Computed values

| compound | space group | case | theory | result | observed |
|---|---|---|---|---|---|
| ordered Hf0.5Ti0.5Mo0.5W0.5O4 | Pmmm | - | PBE | cell length a 3.011 angstrom; unit cell dimension b 6.749 angstrom; lattice constant c 6.916 angstrom; density 7.491 g/cm^3; avg. NN distance rNN 2.018 angstrom; shortest Mo nearest-neighbour distance 2.054 angstrom | - |
| TaSbO5 | Pm | +1.2% uniaxial deformation along [010] | PBE | cell length a 3.890 angstrom; unit cell dimension b 3.909 angstrom; lattice constant c 6.853 angstrom; density 6.359 g/cm^3; avg. NN distance rNN 1.951 angstrom; shortest Sb nearest-neighbour distance 1.956 angstrom | - |
| ZrN | P63/mmc | - | PBEsol | cell length a 3.165 angstrom; lattice constant c 5.441 angstrom; density 7.404 g/cm^3; avg. NN distance rNN 2.278 angstrom; shortest N nearest-neighbour distance 2.278 angstrom; maximum distance from N to its first-shell neighbors 2.278 angstrom | ZrN (cubic, Fm-3m): density = 7.09 g/cm³ (298 K) |
| Ta5NbN6 | Cm | at 10 GPa | r2SCAN | cell length a 10.32 angstrom; unit cell dimension b 5.773 angstrom; lattice constant c 5.161 angstrom; density 13.49 g/cm^3; avg. NN distance rNN 2.066 angstrom; shortest Nb nearest-neighbour distance 2.155 angstrom | - |
| AlB2N3 | R-3c | - | rev-vdW-DF2 | cell length a 4.699 angstrom; lattice constant c 19.42 angstrom; density 2.431 g/cm^3; avg. NN distance rNN 1.520 angstrom | - |
| Rh3Co7 | P3m1 | +2% biaxial strain in the (0001) plane | PBEsol | cell length a 2.615 angstrom; lattice constant c 19.99 angstrom; density 10.12 g/cm^3; avg. NN distance rNN 2.471 angstrom; shortest Rh nearest-neighbour distance 2.541 angstrom; maximum distance from Rh to its first-shell neighbors 2.697 angstrom | - |
| ZrWN2 | P-6m2 | 7.5 GPa | PBEsol | cell length a 2.932 angstrom; lattice constant c 5.675 angstrom; density 11.91 g/cm^3; avg. NN distance rNN 2.164 angstrom; W-site bond length averaged over the 6 nearest neighbours 2.117 angstrom | - |
| ferrous iodide | - | freestanding sheet | PBEsol | cell length a 3.904 angstrom; avg. NN distance rNN 2.767 angstrom; distance between the outermost atomic planes 3.209 angstrom; shortest Fe nearest-neighbour distance 2.767 angstrom; maximum distance from Fe to its first-shell neighbors 2.767 angstrom | - |
| tantalum iridium telluride | Pmn2_1 | (001) biaxial strain, ε = +1% | r2SCAN+D3(BJ) | cell length a 3.821 angstrom; unit cell dimension b 12.68 angstrom; lattice constant c 13.19 angstrom; density 9.189 g/cm^3; avg. NN distance rNN 2.690 angstrom; shortest Te nearest-neighbour distance 2.641 angstrom | TaIrTe4 (Pmn21): a = 3.75, b = 12.46 Å (STEM imaging and electron diffraction, on the paper's own axes) |
| Sr2Mn3F10 | C2/m | - | PBE+U | cell length a 18.53 angstrom; unit cell dimension b 6.240 angstrom; lattice constant c 7.969 angstrom; conventional-cell β 110.0 ° | - |
| Ag5CuSn2 | Pmm2 | (001) biaxial strain, ε = -3% | PBEsol | cell length a 4.570 angstrom; unit cell dimension b 5.648 angstrom; lattice constant c 5.333 angstrom; density 10.14 g/cm^3; avg. NN distance rNN 2.800 angstrom; shortest Ag nearest-neighbour distance 2.769 angstrom | - |
| Li4Ni3WO8 | R-3m | - | PBE+U | cell length a 6.008 angstrom; lattice constant c 14.52 angstrom | - |
| Ag3Sb | Pmmn | (010) biaxial strain, ε = +1% | PBE | cell length a 4.950 angstrom; unit cell dimension b 5.967 angstrom; lattice constant c 5.440 angstrom; density 9.206 g/cm^3; avg. NN distance rNN 2.975 angstrom; shortest Sb nearest-neighbour distance 2.984 angstrom | Ag3Sb (Pmmn): a = 4.85, b = 5.99, c = 5.24 Å (diffraction, on the paper's own axes); unstrained Ag3Sb (phase not stated): density = 9.88 g/cm³ |
| Sr2FeI6 | Fm-3m | - | LDA | cell length a 10.44 angstrom; density 5.801 g/cm^3; avg. NN distance rNN 2.791 angstrom | - |
| MoHfO4 | Cmmm | 8 GPa | PBEsol | cell length a 6.585 angstrom; unit cell dimension b 6.587 angstrom; lattice constant c 3.176 angstrom; density 8.159 g/cm^3; avg. NN distance rNN 2.006 angstrom; Mo-site bond length averaged over the 6 nearest neighbours 2.003 angstrom | - |
| tantalum(IV) sulfide | R-3m | - | PBE+D3(BJ) | cell length a 3.328 angstrom; lattice constant c 35.20 angstrom; density 7.229 g/cm^3; avg. NN distance rNN 2.466 angstrom; shortest Ta nearest-neighbour distance 2.465 angstrom; maximum distance from Ta to its first-shell neighbors 2.467 angstrom | a = 3.335, c = 35.85 Å (6R); TaS2 (2s, P63/mmc): density = 6.93 g/cm³ (x-ray) |